Simulation summary

With r²SCAN, we obtain for Sc3Zr2CN4 (space group R-3m, No. 166) a volume of 12 Å³ per atom.
Calculations on ZrPtAu (space group I4mm, No. 107) with r²SCAN yield a volume of 18 Å³ per atom.
Calculations on AgMnO4 (space group I41/a) with r²SCAN yield a volume of 12 Å³ per atom. In experiments on AgMnO4 (P21/c), the volume is 13.93 Å³/atom (diffraction).
Calculations on ZnAlON (space group Pmc2_1, No. 26) with r²SCAN yield a volume of 11 Å³ per atom.
With r2SCANh, we obtain for AlSn2NbO6 (space group R3, No. 146) a volume of 16 Å³ per atom.
Calculations on Bi2S3 (space group R-3m, No. 166) with r2SCAN+D4 yield a volume of 26 Å³ per atom. In experiments on Bi2S3 (Pnma), the volume is 25.11 Å³/atom (diffraction).
Calculations on Ni4H3 (space group I4/mmm) with r²SCAN yield a volume of 7 Å³ per atom.
With r²SCAN, we obtain for Ni3InPbS2 (space group R-3m, No. 166) a volume of 17 Å³ per atom.